Benchmark for BiSeBr (Pnma)

Band gap
- calculated, PBE0@PBE: 2.72 eV
- calculated, DFT-PBEsol: 1.42 eV
- calculated, DD-r²SCANH with spin-orbit coupling: 1.66 eV
- calculated, r²SCAN+D3(BJ): 1.91 eV
- calculated, HSE06@PBE: 2.05 eV
- calculated, DD-RSH-CAM with spin-orbit coupling: 1.73 eV
- calculated, G0W0 with spin-orbit coupling: 1.73 eV
- calculated, DFT-r2SCAN: 1.94 eV
- calculated, PBE+D3(BJ): 1.48 eV
- calculated, vdW-DF3-opt2: 1.44 eV
- calculated, DFT-HSE06: 2.20 eV
- calculated, DFT (LDA): 1.36 eV
- calculated, PBEsol+D3: 1.50 eV
- calculated, GW (G0W0 from r²SCAN): 2.45 eV
- experiment: 1.54 eV (optical gap, light polarised E perpendicular to c)
- experiment: 1.5 eV (experimental value quoted from Springer Materials)

Density
- calculated, r²SCAN+D4: 6.71 g/cm³
- calculated, r²SCAN+rVV10: 6.84 g/cm³
- calculated, HSE06+D3: 7.27 g/cm³
- calculated, DFT-r2SCAN: 6.35 g/cm³
- calculated, r²SCAN+D3(BJ): 6.795 g/cm³
- calculated, DFT (LDA): 7.312 g/cm³
- calculated, vdW-DF3-opt2: 6.9 g/cm³
- calculated, PBE+D3(BJ): 6.973 g/cm³
- experiment: 6.94 g/cm³ (298 K, X-ray)